Calculated properties

We ran SevenNet-l3i5 (machine-learned potential) on Ga5AlN6 (Cm) and found that its volume is 11.5 Å³/atom.
When F on the O site (site 3 of 4) in K6Si2O7 (P21/c) (1 of 14 replaced) is calculated with r2SCAN, the lattice constant a is 6.598 Å, the lattice constant b is 8.977 Å, the lattice constant c is 10.87 Å, the mean distance from the doped site to its nearest neighbour is 1.688 Å and the change in volume per atom is 5.327 %.
When a 2D slab of 3R-niobium diselenide (R3m) (1-layer) is calculated with LDA, the density of states within about 0.2 eV of the Fermi level is 0.865 states/eV per atom.
We ran PBEsol on a (110)-oriented carbon surface (Fd-3m) (H-passivated thin film, t = 3.8 Å) and found that its distance between the film's outermost nuclei other than H is 2.467 Å and its shortest distance between two atoms other than H is 1.520 Å.
When a neutral Si antisite on the Ge site in zinc-blende SiGe (54 atoms/cell) is calculated with PBEsol, the calculated widest gap near the Fermi level is 0.465 eV and the calculated gap between filled and empty levels is 0.465 eV. Experiment gives Si0.5Ge0.5 (alloy, amorphous) an optical gap of 1.45 eV (film, hydrogenated a-Si,Ge:H, about 50 at.% Ge, glow discharge, Tauc plot).
When Ca on the Ba site in BaIr2P2 (I4/mmm) (1 of 5 replaced) is calculated with r2SCAN+rVV10, the density of states within about 0.4 eV of the Fermi level is 0.408 states/eV per atom.
We ran rev-vdW-DF2 on a (010)-oriented CoNiSi2 surface (Pmc21) (11.5 Å thick film) and found that its density of states within about 0.2 eV of the Fermi level is 0.491 states/eV per atom.
When a neutral O vacancy in tetragonal palladium oxide (P42/mmc) (supercell size: 32 atoms, chemical potential limit: Pd-rich) is calculated with MACE-MPA-0 (machine-learned potential), the formation energy is 1.66 eV.
When ZrHf5C5N (Cm) is calculated with PBEsol, the formation energy is -1.27 eV/atom.
We ran PBE on a (010)-oriented TiTaSi4 surface (P21/m) (7.2 Å thick film) and found that its mean distance to the nearest neighbour is 2.480 Å, its distance between the film's outermost nuclei is 5.637 Å and its shortest distance between two atoms is 2.375 Å.
We ran LDA on zirconium titanate (P21/m) and found that its calculated smallest direct gap is 3.274 eV. When ZrTiO4 (alloy, Pbcn) is measured, the band gap is 3.65 eV (diffuse reflectance at room temperature).
When the (010) surface of Ni2PI (Cm) (5.6 Å film) is calculated with LDA (remark: doubtful: it includes the strain energy of another functional's geometry), the surface energy is 0.93 J/m2.
When SrFePdGe2 (I-4m2) is calculated with MACE-MPA-0 (machine-learned potential), the volume is 19.4 Å³/atom.
We ran SevenNet-l3i5 (machine-learned potential) on a (100)-oriented SrCu2O3 surface (Pmmn) (5.9 Å thick film) and found that its surface energy is 0.78 J/m2.
We ran PBEsol on a (11-20)-oriented Hg4ZnSeTe4 surface (R3m) (4.5 Å thick film) and found that its electron affinity is 3.75 eV.
When Mg4SiGe (P4/mmm) is calculated with PBE, the shear modulus (Hill average) is 42.44 GPa, the Young's modulus (Hill average) is 100.3 GPa, the energy of mixing from Mg2Si and Mg2Ge in the Fm-3m structure is 0.194 meV/atom, the Poisson's ratio (Hill average) is 0.181, the longitudinal speed of sound in a polycrystal is 6.573 km/s and the transverse speed of sound in a polycrystal is 4.100 km/s.
When Ba3Ge2 (P43212) is calculated with r2SCAN (remark: doubtful: it includes the strain energy of another functional's geometry), the formation energy is -0.65 eV/atom.
We ran PBEsol on Co2PtCu4 (R3m) (-3.6% biaxial strain in the (0001) plane) and found that its density of states within about 0.4 eV of the Fermi level is 0.760 states/eV per atom, its spin polarisation near the Fermi level is -53.76 % and its largest spin moment on one atom is 1.680 μB.
We ran PBE on the (010) surface of Li2PdO2 (Immm) (7.6 Å film) and found that its surface energy is 0.74 J/m2.
When InGa2Al3As4P2 (P1) is calculated with PBE (remark: doubtful: it includes the strain energy of another functional's geometry), the energy of mixing from InGa2Al3As6 and InGa2Al3P6 in the P1 structure is 9.562 meV/atom.
When a neutral N antisite on the P site in Ga2Al2N3P (Cm) (32-atom host supercell, chemical potentials taken from the elemental phases) is calculated with LDA (remark: doubtful: it includes the strain energy of another functional's geometry), the formation energy is -2.12 eV.
When a (11-20)-oriented AgCuBr2 surface (P3m1) (4.2 Å thick film) is calculated with PET-OMat-S (machine-learned potential), the surface energy is 0.06 J/m2.
When a neutral Te antisite on the S site in Hg2ZnSTe2 (Imm2) (30-atom host supercell, chemical potentials taken from the elemental phases) is calculated with PET-OMat-S (machine-learned potential), the formation energy is 0.06 eV.
When a (110)-oriented L10 PdNi surface (P4/mmm) (5.6 Å thick film) is calculated with r2SCAN+rVV10, the work function is 4.94 eV.
We ran PBEsol on SnGeCSi9 (Cm) and found that its formation energy is 0.21 eV/atom.
We ran optB86b-vdW on a neutral H interstitial in Pt (Fm-3m) (27-atom cell, from the pure elements) (remark: doubtful: it includes the strain energy of another functional's geometry) and found that its formation energy is 0.71 eV.
When In2Ga4Se3S3 (Cm) is calculated with r2SCAN+D3(BJ), the volume is 24.6 Å³/atom.
We ran PBEsol on In substituting for Sn in Fe3Sn (Fm-3m) (1 in 8) and found that its substitution energy is 0.57 eV.
We ran MACE-MPA-0 (machine-learned potential) on Cd on the Sn site in IrSn2 (Fm-3m) (1 of 16 replaced) and found that its substitution energy is 0.57 eV.
We ran PBEsol+D3(BJ) on a (11-20)-oriented Ga2Al3Sb4As surface (R3m) (4.3 Å thick film) (remark: doubtful: it includes the strain energy of another functional's geometry) and found that its surface energy is 0.74 J/m2.
When a neutral native Ga interstitial in Ga2AlAs3 (Imm2) (30-atom host supercell, chemical potentials taken from the elemental phases) is calculated with revTPSS (remark: doubtful: it includes the strain energy of another functional's geometry), the formation energy is 2.31 eV.
We ran LDA on PbSnO2 (P4mm) and found that its calculated band gap is 0.70 eV.